* ZnTe [P6422], -2.4% biaxial strain in the (11-20) plane: LDA (remark: without LO-TO splitting) ω_max(Γ) 224 cm-1; vs lab value: unstrained ZnTe (zinc blende, F-43m): highest zone-centre phonon = 177 cm⁻¹ (single crystal, 300 K, off-resonance Raman)
* Mn3Co [Pm-3m]: LDA (remark: doubtful) cell volume per atom 10 Å3/atom